MEAM (force field) predicts that L12 Fe₃Pt has a wavenumber of the lowest-lying optical phonon at the Brillouin zone centre (negative if imaginary) of 144.9 cm-1.
MACE-MPA-0 (machine-learned potential) predicts that tetragonal VMnGa (#107) has a second-order elastic constant C44 of 96.12 GPa, a VRH Poisson's ratio of 0.260, a longitudinal wave speed cL in a polycrystal of 5.855 km s⁻¹, a speed of sound (shear waves, polycrystal) of 3.334 km s⁻¹ and a Debye temperature derived from elastic moduli of 469.6 K.
DFT (PBEsol) predicts that monoclinic Cu₂HgGeS₂Te₂ (#5) ((010) biaxial strain, ε = -2%) has a ΔE vs. the undeformed cell of 4.093 meV/atom and an average in-plane stress (tensile positive) of -1.417 GPa.
r2SCAN meta-GGA predicts that orthorhombic stannous sulfide (#62) ((010) biaxial strain, ε = -3.6%) has a cell parameter a of 10.94 Å, a unit cell dimension b of 4.041 Å, a length of lattice vector c of 4.385 Å, a density of 5.167 g/cm3, a mean distance to the closest neighbouring atom of 2.622 Å and a min. S–1NN distance of 2.622 Å. Experimentally, SnS (orthorhombic, Pnma) has a = 4.329 Å (a, setting, XRD, on the paper's own axes). Experimentally, unstrained SnS (Pnma) has a density of 5.27 g/cm³.
PET-MAD-S 1.6 (machine-learned potential) predicts that W2S3O3 (C2/m) has a cell volume per atom of 20.8 Å^3/atom.
r2SCAN meta-GGA gives monoclinic InB₃Sb₄ (#8) a formation enthalpy of 0.40 eV per atom.
DD-PBE0 gives tetragonal NaAlS₂ (#122) (at the lattice parameters of AgAlS₂) a calculated band gap of 5.80 eV.
MACE-MPA-0 (machine-learned potential) predicts that monoclinic CdHg₃ZnSTe₄ (#8) has a speed of sound (shear waves, polycrystal) of 1.498 km s⁻¹ and a Debye temperature derived from elastic moduli of 155.6 K.
rVV10 gives tetragonal CsMnAs (#129) (remark: not the ground state) a net magnetic moment μ of 0.68 μ_B/atom.
DFT-LDA gives CrB-type YGe a near-Fermi-level density of states (DOS, window half-width ≈ 0.2 eV) of 0.493 states/eV per atom and an average Fermi velocity of 4.595 10⁵ m/s.
r2SCAN meta-GGA predicts that orthorhombic InB₄Sb₅ (#44) has a near-Fermi-level density of states (DOS, window half-width ≈ 0.2 eV) of 0.071 states/eV per atom.
rev-vdW-DF2 predicts that rhombohedral ScSI (#166) has a calculated band gap of 1.58 eV.
revPBE0 predicts that rhombohedral Sn₂Pb₃Se₂Te₃ (#160) has a calculated minimum direct energy gap of 1.238 eV.
r2SCAN meta-GGA predicts that tetragonal ZnInAlS₄ (#82) ((100) biaxial strain, ε = -1.5%) has a ΔE vs. the undeformed cell of 2.169 meV/atom and an average in-plane stress (tensile positive) of -1.045 GPa.
WC predicts that tetragonal Sc₂AsN (#123) has a near-Fermi-level density of states (DOS, window half-width ≈ 0.2 eV) of 0.079 states/eV per atom.
r2SCAN meta-GGA predicts that Ti4InSiN2 (P-6m2) has a phonon-induced electrical resistivity parallel to the basal plane at 300 K of 30.84 μΩ-cm, a ρc (phonon-limited, 300 K) of 78.06 μΩ-cm, a λe-ph of 0.604 and an electronic mean free path at T = 300 K of 4.096 nm.